Calculated properties

GGA-PBE predicts that NaIn in Pm-3m has an atomic volume of 27.0 Å³ per atom. When NaIn (Fd-3m) is measured, the volume is 24.63 Å³/atom (diffraction).
GGA-PBE gives NaLaZr2O6 in I-42m (remark: doubtful: it includes the strain energy of another functional's geometry) an enthalpy of formation of -3.15 eV atom⁻¹.
r2SCAN+rVV10 gives NbTi3C4 in Pmmm (-2.4% biaxial strain in the (001) plane) (remark: doubtful: the k-mesh, or the interpolation on it, may be too coarse) a DOS near EF (about ±0.2 eV) of 0.219 states/eV per atom.
GGA-PBE predicts that PbSiC2 in No. 160 has a calculated direct band gap of 0.840 eV.
r2SCAN meta-GGA gives CoTlCsO2 in No. 66 a net magnetic moment μ of 0.00 μB per atom.
GGA-PBEsol predicts that Zn2Cd2S3Se in No. 156 (+3.6% [1-100] uniaxial strain) has a hole effective mass (harmonic mean over directions) of 0.329 mₑ, a total energy per atom referenced to zero strain of 5.153 meV per atom and a uniaxial tensile stress (negative in compression) of 2.165 GPa.
GGA-PBEsol gives Zr2SrBaO6 in No. 38 ((001)-plane biaxial strain: +1.2%) a longest center-to-vertex distance in the Zr coordination polyhedron of 2.126 Å and a perpendicular strain ε⊥ along the (001) normal of -0.920 %.
SevenNet-l3i5 (machine-learned potential) predicts that GaMn2CrN in No. 123 (P4/mmm-ordered, unlike-pair fraction 67%) has an atomic volume of 10.9 Å³ per atom.
GGA-PBE gives TiNbPb2O6 in No. 123 a DOS near EF (about ±0.2 eV) of 0.254 states/eV per atom, a spin polarization near EF of 2.79 % and a maximum site-projected spin moment of 0.076 Bohr magnetons.
GGA-PBEsol gives SnPtLa in No. 216 a DOS near EF (about ±0.2 eV) of 1.846 states/eV per atom and a mean Fermi velocity ⟨vF⟩ of 1.742 10⁵ m/s.
GGA-PBEsol predicts that NiPt in No. 166 has a net magnetic moment μ of 0.49 μB per atom. Experiment gives Ni0.5Pt0.5 (alloy, Fm-3m) a saturation moment per atom of 0.22 μB (average moment per atom).
vdW-DF-C09 predicts that Fe5La in No. 191 has a DOS near EF (about ±0.2 eV) of 1.148 states/eV per atom, a spin polarization near EF of -13.94 % and a maximum site-projected spin moment of 2.015 Bohr magnetons.
GGA-PBE predicts that W2MoO9 in P4/mmm (at 6 GPa) (remark: doubtful) has a DOS near EF (about ±0.4 eV) of 0.095 states/eV per atom.
GGA-PBE predicts that HfCrN2 in No. 123 has a min. optical phonon freq. at Γ (imag. as negative) of 152.8 1/cm.
PET-OMAD-S (machine-learned potential) gives wurtzite InAs in P63mc (-3% biaxial strain in the (0001) plane) a total energy per atom referenced to zero strain of 18.12 meV per atom and an avg. in-plane stress (+ = tension) of -3.615 GPa.
r2SCAN meta-GGA gives Mg2ScTa in Pmm2 (+1.6% biaxial strain in the (001) plane) a calculated VBM–CBM gap of 0.00 eV.
GLLB-SC gives Ca2PbSnF8 in P4mm an electron effective mass of 0.67 mₑ.
GGA-PBE gives wurtzite ZnSe in No. 186 a calculated VBM–CBM gap of 1.21 eV. As measured, it has a band gap of 2.8 eV (wurtzite).
revPBE predicts that LaInBi in I41md has a DOS near EF (about ±0.2 eV) of 0.541 states/eV per atom.
DFT-LDA gives ZnMgO2 in No. 115 ((100)-plane biaxial strain: +2.4%) an atomic volume of 11.9 Å³ per atom.
DFT-LDA gives BiSbSe3 in No. 160 (remark: without LO-TO splitting) an ω_max(Γ) of 199 1/cm.
PBE+D3(BJ) gives Te2As2S in No. 12 a smallest first-neighbour distance of tellurium of 2.707 Å and a longest center-to-vertex distance in the Te coordination polyhedron of 3.017 Å.
GGA-PBE gives AgCsH4SO5 in No. 8 an atomic volume of 15.1 Å³ per atom.
GGA-PBE predicts that Al4CoNd in No. 51 has a unit cell dimension a of 7.685 Å, a unit-cell parameter b of 4.030 Å and a c lattice constant of 6.881 Å.
r2SCAN+D3(BJ) gives Al2Ga4P3As3 in No. 156 (+1% [11-20] uniaxial strain) an electron effective mass of 0.15 mₑ.
GGA-PBE gives CaZn2N2 in P-3m1 an atomic volume of 12.6 Å³ per atom.
rev-vdW-DF2 predicts that Ge2SbGaTe5 in No. 156 has a unit cell dimension a of 4.195 Å, a c lattice constant of 16.77 Å, a density of 6.334 g cm⁻³ and a ⟨dNN⟩ of 2.928 Å.
r2SCAN meta-GGA gives Al2Ga2InP5 in No. 8 (cell parameters taken from InGa2Al2As5) a ⟨dNN⟩ of 2.464 Å and an average distance from the P site to its 4 nearest neighbors of 2.494 Å.
GGA-PBEsol predicts that zinc-blende SiGe has a unit cell dimension a of 5.539 Å, a density of 3.936 g cm⁻³ and a ⟨dNN⟩ of 2.399 Å.
r2SCAN meta-GGA predicts that Ru2CoIrSi8 in R-3m (remark: doubtful: it includes the strain energy of another functional's geometry) has an enthalpy of formation of -0.35 eV atom⁻¹.
DFT-LDA gives AlInScN3 in No. 156 a stiffness matrix element C13 of 109.8 GPa, a stiffness matrix element C33 of 459.1 GPa, a stiffness matrix element C44 of 119.2 GPa, an isotropic Poisson ratio (VRH) of 0.252, an isotropic aggregate VP of 8.197 km/s and a polycrystalline shear wave velocity of 4.721 km/s.
r2SCAN meta-GGA gives RbH2PO4 in No. 11 an enthalpy of formation of -1.95 eV atom⁻¹. When RbH2PO4 (I-42d) is measured, the formation enthalpy is -1562.9 kJ/mol (298 K).